Computed values

gamma-Ge3N4 [Fd-3m] by r2SCAN meta-GGA → ΔE<sub>f</sub> -0.06 eV/atom; vs measured: Ge3N4 (phase not stated): formation enthalpy = -61.9 kJ/mol (298 K)
MoW<sub>3</sub>S<sub>7</sub>Te, sheet, both in-plane lattice constants changed by +2.4% by r2SCAN meta-GGA → theoretical E<sub>g</sub> 1.14 eV
Au2Ni3Sn2 [Cm], -1.6% uniaxial strain along [010] by DFT (PBE) → theoretical E<sub>g</sub> 0.00 eV
CoCu [C2/m], -0.8% uniaxial strain along [100] by DFT (PBE) (remark: doubtful: the average over energy may be far from the value at the Fermi level itself, and can even change the other way) → mean density of states in a window of roughly ±0.2 eV centred on E<sub>F</sub> 0.956 states/eV per atom, mean carrier speed at the Fermi energy 2.665 10⁵ m/s, spin polarisation in the vicinity of the Fermi level -63.59 %
Pt<sub>3</sub>CoAl<sub>4</sub> intermetallic [R3] by DFT (PBEsol) → ΔE<sub>f</sub> -0.87 eV/atom
Bi<sub>2</sub>OTe<sub>2</sub> [P4/nmm], at the lattice parameters of Bi<sub>2</sub>OSe<sub>2</sub> by PET-OMat-S+D3(BJ) (machine-learned potential) → elastic stiffness constant C<sub>11</sub> 136.6 GPa, elastic stiffness constant C<sub>12</sub> 118.1 GPa, elastic stiffness constant C<sub>13</sub> 103.1 GPa, elastic stiffness constant C<sub>33</sub> 78.12 GPa, elastic stiffness constant C<sub>44</sub> 3.70 GPa
B2 AlNi [Pm-3m] by DFT (PBE) → ΔE<sub>f</sub> -0.67 eV/atom; vs measured: formation enthalpy = -28.3 kcal/mol (CsCl type, 298 K)
IrRuGeSi [P4mm] by DFT (PBEsol) → mean density of states in a window of roughly ±0.2 eV centred on E<sub>F</sub> 0.469 states/eV per atom, mean carrier speed at the Fermi energy 5.010 10⁵ m/s, G<sub>Hill</sub> 61.87 GPa, Hill-averaged Young's modulus 171.0 GPa, elastic stiffness constant C<sub>11</sub> 412.2 GPa, elastic stiffness constant C<sub>12</sub> 129.6 GPa
InAgSTe [I2<sub>1</sub>2<sub>1</sub>2<sub>1</sub>], -1.5% strain applied along the [010] axis by PBE+D3 → cell volume per atom 28.6 A^3/atom
indium gallium arsenide (InGaAs<sub>2</sub>) [P3m1], at the lattice parameters of InGaP<sub>2</sub> by PET-MAD-S 1.6 (machine-learned potential) (remark: without LO-TO splitting) → highest phonon wavenumber at q = 0 (without LO–TO splitting) 285 cm-1
zirconium titanium oxide (ZrTi<sub>3</sub>O<sub>8</sub>) [P2] by HSEsol → theoretical E<sub>g</sub> 4.25 eV
EuAu<sub>2</sub>Sn intermetallic [Fm-3m], -2.4% equibiaxial strain in (110) by DFT (PBEsol) → mass per unit volume 12.95 g/cm3, mean nearest-neighbor separation 2.955 Å, shortest Eu–neighbor distance in the first coordination shell 3.004 Å, longest Eu–X distance (X = first-shell neighbor) 3.050 Å, out-of-plane strain ε<sub>⊥</sub> for the (110) orientation 2.982 %
TiTaCAl [R3m] by SCAN → mean density of states in a window of roughly ±0.2 eV centred on E<sub>F</sub> 0.318 states/eV per atom, mean carrier speed at the Fermi energy 3.820 10⁵ m/s
indium aluminum phosphide (InAlP<sub>2</sub>) [P3m1], +2% equibiaxial strain in (11-20) by GW (G0W0@PBE) → theoretical direct gap E<sub>g</sub>,dir 1.979 eV; vs measured: In0.5Al0.5P (zincblende random alloy, F-43m): smallest direct gap = 2.6 eV (film, low-temperature optical absorption)
yttrium gallium nitride (YGaN<sub>2</sub>) [R-3m] by r2SCAN+rVV10 → directional harmonic mean hole mass ⟨1/m<sub>h</sub>*⟩⁻¹ 0.734 mₑ
cubic BaSrMnWO6 [F-43m, No. 216], under 16 GPa pressure by PBE+U (remark: doubtful: the k-mesh, or the interpolation on it, may be too coarse) → magnetization M 0.38 μ_B/atom
SnPtS3Se, sheet, +1.5% uniaxial strain along a shortest lattice vector by DFT (PBE) → resulting in-plane strain in the transverse direction -0.296 %
tin strontium niobium oxide (SnSrNb<sub>2</sub>O<sub>6</sub>) [P4/mmm] by LAK → mean density of states in a window of roughly ±0.2 eV centred on E<sub>F</sub> 0.342 states/eV per atom
vanadium nickel silicide (VNiSi) [F-43m], at the lattice parameters of TaNiSi by PET-OMat-S (machine-learned potential) → G<sub>Hill</sub> 58.70 GPa, Hill-averaged Young's modulus 146.4 GPa, elastic stiffness constant C<sub>11</sub> 156.2 GPa, elastic stiffness constant C<sub>12</sub> 66.78 GPa, elastic stiffness constant C<sub>44</sub> 70.42 GPa, polycrystalline Poisson's ratio ν (Hill average) 0.247
PbGe<sub>3</sub>S<sub>2</sub>Se<sub>2</sub> [Imm2] by DFT-LDA → average electron effective mass 0.63 mₑ
hafnium zirconium tantalum selenide (HfZrTaSe<sub>6</sub>), sheet, both in-plane lattice constants changed by +1.5% by DFT (PBE) → electron work function 4.99 eV
zinc tin oxide (ZnSnO<sub>3</sub>) [C2/m] by DFT (PBEsol) → theoretical direct gap E<sub>g</sub>,dir 0.554 eV; vs measured: ZnSnO3 (R-3): optical gap = 3.7 eV (at an unstated temperature, by optical absorption)
B3AlIn2N6 [P31m] by DFT (PBEsol) → mass per unit volume 5.367 g/cm3, mean nearest-neighbor separation 1.682 Å, a 5.158 Å, cell length c 5.010 Å, mean distance d<sub>avg</sub> of the 4 nearest atoms from the B site 1.722 Å
t-HfO<sub>2</sub>, 20 GPa by GW (G0W0@PBE) → theoretical E<sub>g</sub> 6.04 eV; vs measured: HfO2 (phase not stated) at ambient pressure: band gap = 5.8 eV (approximate value)